Calculated properties

At the r²SCAN level, AlAg2 in I4/mmm, #139 shows a volume of 16.3 Å³/atom. At the GGA-PBEsol level, TiCr4Mo2 in R-3m shows an energy of formation of -0.01 eV/atom. At the rev-vdW-DF2 level, Pt3Ti2S3Se7 in P3m1, #156 shows a density of states within about 0.4 eV of the Fermi level of 0.320 states/eV per atom. According to r²SCAN+rVV10, TaHfSeTe3 in Pm, #6 ((001) in-plane biaxial strain of -2%) has a volume of 26.7 Å³/atom. At the PET-MAD-S 1.6 (machine-learned potential) level, Ag4Pt4ScY3 in Cm, #8 (uniaxially strained by +2.4% along [100]) shows an energy relative to the unstrained cell of 2.813 meV/atom and a uniaxial stress, positive in tension of 1.928 GPa. According to GGA-PBEsol, Ag3Rb2CsAs2 in R-3m, #166 has an energy of formation of -0.34 eV/atom. According to rigid-ion Morse (force field), Al2Si2O7 in Fd-3m, #227 has an elastic constant C11 of 582.8 GPa, an elastic constant C12 of 111.4 GPa and an elastic constant C44 of -13.32 GPa. At the SCAN level, Hf2C in P-3m1, #164 shows a density of states within about 0.2 eV of the Fermi level of 0.607 states/eV per atom and a mean Fermi velocity of 3.626 10⁵ m/s. According to r²SCAN, zircon-type gadolinium vanadate has a mean electron mass of 1.09 m_e. According to PBEsol+DMFT, TiMo4Ru in C2/m has a largest lasting moment of a d shell in the paramagnet of 0.116 μB, a largest instantaneous moment of a d shell of 1.762 μB and a mass enhancement of the quasiparticles of 1.135. According to r²SCAN, CoScBaO6 in P312, #149 (lattice fixed to that of BaScIrO6) has a density of states within about 0.2 eV of the Fermi level of 0.572 states/eV per atom, a spin polarisation near the Fermi level of -100 % and a largest spin moment on one atom of 1.572 μB. According to HSE, SnPdTeSe3 in P21, #4 (+2% axial strain along [010] at fixed cross-section) has a calculated smallest direct gap of 0.915 eV. At the r²SCAN level, BiSr2SbO4BrCl in Pm, #6 shows a volume of 22.2 Å³/atom. At the r²SCAN+D3(BJ) level, In2Ga4TeS3Se2 in Cm (+4.5% shear strain between [010] and [001]) shows a calculated band gap of 1.46 eV. At the N12-SX level, CoCuK2H6 in P-3m1, #164 shows a calculated smallest direct gap of 2.616 eV. At the revTPSS level, HfN (hafnium mononitride) in P63/mmc, #194 (optimized from the NiAs prototype) shows a volume of 11.9 Å³/atom. Measurements on HfN (Fm-3m) find a volume of 11.53 Å³/atom (diffraction).